Calculated properties

## Ba2CuO2Cl (space group R-3m)
DFT-r2SCAN results
mean atomic volume: 25.1 A^3/atom
experimental value: volume 24.99 Å³/atom (diffraction)

## sulvanite Cu3VS4
DFT-r2SCAN results
mean atomic volume: 19.4 A^3/atom
experimental value: volume 19.59 Å³/atom (diffraction)

## LaSm3Fe4O12 (space group Pm)
r²SCAN+U results
mean atomic volume: 11.8 A^3/atom

## RuSi2 (space group Cmce)
r²SCAN+rVV10 results
mean atomic volume: 13.9 A^3/atom

## ZrBr (space group R-3m)
r²SCAN+D4 results
mean atomic volume: 25.5 A^3/atom
experimental value: volume 24.86 Å³/atom (diffraction)

## TlCu(SO4)(OH) (space group P21/m)
r²SCAN+U+rVV10 results
mean atomic volume: 12.5 A^3/atom
experimental value: volume 12.96 Å³/atom (diffraction)

## KCu2Ga3 (space group Cmcm)
DFT-r2SCAN results
mean atomic volume: 18.2 A^3/atom

## RaNb8O14 (space group Pbam)
DFT-r2SCAN results
mean atomic volume: 12.6 A^3/atom

## RbDyHgTe3 (space group Cmcm)
DFT-r2SCAN results
mean atomic volume: 36.1 A^3/atom

## FeSn2 (space group I4/mcm)
DFT-r2SCAN results
mean atomic volume: 19.3 A^3/atom
experimental value: volume 18.92 Å³/atom (295 K, diffraction)

## MoS2 (space group P6_3/mmc)
HSE06+D3 results
mean atomic volume: 16.6 A^3/atom
experimental value: volume 17.73 Å³/atom (diffraction)

## ZnInAlO4 (space group R3m)
DFT-r2SCAN results
mean atomic volume: 11.2 A^3/atom

## Tl3V5O14 (space group P31m)
DFT-r2SCAN results
mean atomic volume: 15.4 A^3/atom
experimental value: volume 15.29 Å³/atom (296 K, diffraction)

## NaPd2 (space group Fd-3m)
DFT-r2SCAN results
mean atomic volume: 17.7 A^3/atom

## Ba3Co(CN)3 (space group P63/m)
r²SCAN+rVV10 results
mean atomic volume: 20.3 A^3/atom

## MoMn2P12 (space group C2/c)
r²SCAN+rVV10 results
mean atomic volume: 14.4 A^3/atom